| crystal | space group | case | method | result | experimental value |
|---|---|---|---|---|---|
| CaIrAl | Pnma | spin-orbit: if heavy | the bands' velocities (r2SCAN, with PBEsol's spin-orbit correction) | Drude plasma energy at the r2SCAN level, with any correction for the spin-orbit interaction 3.73 eV | - |
| La3SbO3 | P-31c | temperature: 300 | Boltzmann equation in PET-MAD, on a structure that the potential relaxed and DFT didn't | relative coherence contribution to the lattice thermal conductivity at 300 K (BTE, machine-learned potential) 10.49 %; four-phonon scattering rate normalized to the total rate for heat-carrying phonons at 300 K (BTE with MLP force constants) 4.5 %; MLIP-BTE mean free path Λ_50 at 50% thermal conductivity accumulation at 300 K 31.7 nm; κ_L along a at 300 K (MLIP, BTE) 2.61 W/(m K); MLIP-based phonon thermal conductivity in the b direction at 300 K from Boltzmann transport theory 2.61 W/(m K); lattice contribution to the c-axis thermal conductivity at 300 K from Boltzmann transport theory with a machine learning potential (MLP) 2.21 W/(m K) | - |
| MnBe2B2 | C2/m | - | DFT (r2SCAN) | density 3.62 g/cm^3; decomposition energy (negative if stable) 238 meV per atom; atomisation energy per atom 4.64 eV atom⁻¹; total density of states (TDOS) at E_F 0.29 per eV per atom | - |
| Ca4ZrIr | P4/nmm | - | DFT-PBEsol | V/N 32.9 Å³/atom | - |
| Cd4SiAs4 | P-421c | (110) surface plane | r2SCAN+rVV10 | ionization potential 5.01 eV | - |
| Sr6Ca2YO9 | P-3m1 | - | r2SCAN+rVV10 | B_0 108 GPa | - |
| Li4Ir | I4/m | - | DFT-PBEsol | B_0 43 GPa | - |
| LaMgZnNbN4 | P31 | - | r2SCAN with independent particles and HSE06's gap | V-number 15.5; polarization-dependent absorption edge shift 0.03 eV; ion-clamped dielectric constant within the independent-particle approximation (IPA) 6.29; photovoltaic efficiency limit for an absorber thickness of 500 nm 0.8 %; absorption coefficient at 589 nm 0.00 per μm | - |
| WO3 | I-42d | - | r2SCAN+U | magnetic moment 0.00 μB/atom | - |
| ZnBe4Te5 | I-4 | temperature: 300 | r2SCAN+rVV10 | r2SCAN Boltzmann-transport lattice thermal conductivity κ_l along the best-conducting direction at 300 K 23.25 W/(m K); isotope-pure κ_ph at T = 300 K, averaged over directions (BTE, r2SCAN) 26.32 W/(m K); fractional four-phonon contribution to the inverse lifetime of heat-carrying phonons at 300 K from Boltzmann transport theory at the r2SCAN level 6.9 %; cutoff MFP giving half of the total lattice thermal conductivity at 300 K by the BTE with the r2SCAN meta-GGA 208.4 nm; lattice contribution to the thermal conductivity along a at 300 K (Boltzmann transport, r2SCAN functional) 23.25 W/(m K); phonon thermal conductivity along b at 300 K from r²SCAN Boltzmann transport calculations 23.25 W/(m K) | - |
| Cs4Cu2Cd5S8 | Pnc2 | - | DFT (r2SCAN) | calculated band-gap energy 2.11 eV | - |
| Cs2Cu2W3O12 | P212121 | - | r2SCAN+U | V/N 17.2 Å³/atom | - |
| NaAg3NiPdO6 | R3c | temperature: 600, bands: hse06, carriers: electrons, doping: 19 | AMSET without the carriers' screening of phonons (r2SCAN's bands fitted to HSE06's, with spin-orbit coupling) | n-type carrier mobility at 600 K computed with AMSET 30 cm² V⁻¹ s⁻¹; electron mobility μ_e at 600 K along the second-highest-mobility axis (AMSET) 43 cm² V⁻¹ s⁻¹; ratio of POP to total scattering rate for electrons in the pristine crystal at T = 600 K 80 %; Fröhlich scattering rate for electrons in the pristine material at 600 K 42.0 per ps; AMSET-calculated mobility at 600 K for an electron concentration of 10¹⁹ cm⁻³ 23 cm² V⁻¹ s⁻¹; n-type electrical conductivity from AMSET at a carrier density of 10¹⁹ cm⁻³ and T = 600 K 37 S/cm | - |
| CsSi8H | P21/m | - | DFT (r2SCAN) | formation energy per atom -0.05 eV atom⁻¹ | - |
| V2O5 | C2/m | - | r2SCAN+U+rVV10 | V/N 12.4 Å³/atom | volume 12.42 Å³/atom (diffraction) |
| Nb3Re4Al2 | I4/mmm | spin-orbit: if heavy | Ziman's formula (on r2SCAN's electron-phonon coupling, with PBEsol's spin-orbit correction) | relative increase in electron-phonon resistivity with temperature at 300 K in r²SCAN (spin-orbit correction included, if any) 0.376 % per K | - |